DFT results

rhombohedral TlPrS2 (thallium praseodymium sulfide) (R-3m) was studied in DFT-HSE06 (remark: 4f levels left out), where its calculated energy band gap equals 2.26 eV.
Ag2S (Cmcm) was studied in DFT-HSE06, where its calculated E_g^dir equals 2.13 eV. As measured, Ag2S (P21/c) has a band gap of 1.0 eV (diffuse reflectance spectroscopy).
trigonal Y2ScN3 (yttrium scandium nitride) (P-3m1) was studied in DFT-r2SCAN, where its mean atomic volume equals 13.6 Å³/atom.
monoclinic LaGaSe2 (lanthanum gallium selenide) (Pm) was studied in HSE06+D3, where its formation enthalpy equals -1.65 eV per atom.
Within DFT-r2SCAN, TbCuZn2 (Cmcm) is found to have a mean atomic volume of 17.2 Å³/atom.
The (100) face of tetragonal MgHfN2 (magnesium hafnium nitride) (I41/amd) was studied in DFT-r2SCAN, where its surface energy σ equals 1.39 J/m2.
M'-TaHoO4 was studied in r²SCAN+rVV10, where its crystal density equals 9.44 g/cm³ and its signed distance to the hull of all other phases (positive above) equals -73 meV/atom.
Within a fit to the RPA's screening (on r²SCAN's bands), hexagonal Al5C3N (P63/mmc) is found to have a range-separation parameter of the model dielectric function of 1.33 Å⁻¹.
monoclinic Bi3AsS3 (P21/m) was studied in DFT-r2SCAN, where its crystal density equals 6.75 g/cm³, its signed distance to the hull of all other phases (positive above) equals 56 meV/atom and its cohesive energy per atom equals 2.90 eV per atom.
Within DFT-r2SCAN, Ca5Sn2Bi (I4/mcm) is found to have a crystal density of 4.22 g/cm³.
Within evGW0 from r²SCAN, anatase TiO2 (I41/amd) is found to have an evGW0 direct band gap of 4.46 eV. Experimentally, TiO2 (I41/amd) has a smallest direct gap of 3.5 eV (anatase).
orthorhombic GeS was studied in r²SCAN+rVV10, where its energy per unit area required to peel a layer from the bulk equals 29.7 meV/Å², its IP of the freestanding monolayer equals 5.33 eV, its areal magnetization of an isolated monolayer equals 0 μB per nm², its calculated difference between the minimum direct gap and the fundamental band gap of the freestanding monolayer equals 0.00 eV and its calculated ΔE_g (free-standing 1L − bulk) equals 0.68 eV.